Computed values

* FeTe in Amm2: r2SCAN+rVV10 volume per atom 20.6 Å³ per atom [experiment: FeTe (P63/mmc): volume 17.67 Å³/atom (diffraction)]
* AgAsY in P4/nmm: r2SCAN meta-GGA volume per atom 22.0 Å³ per atom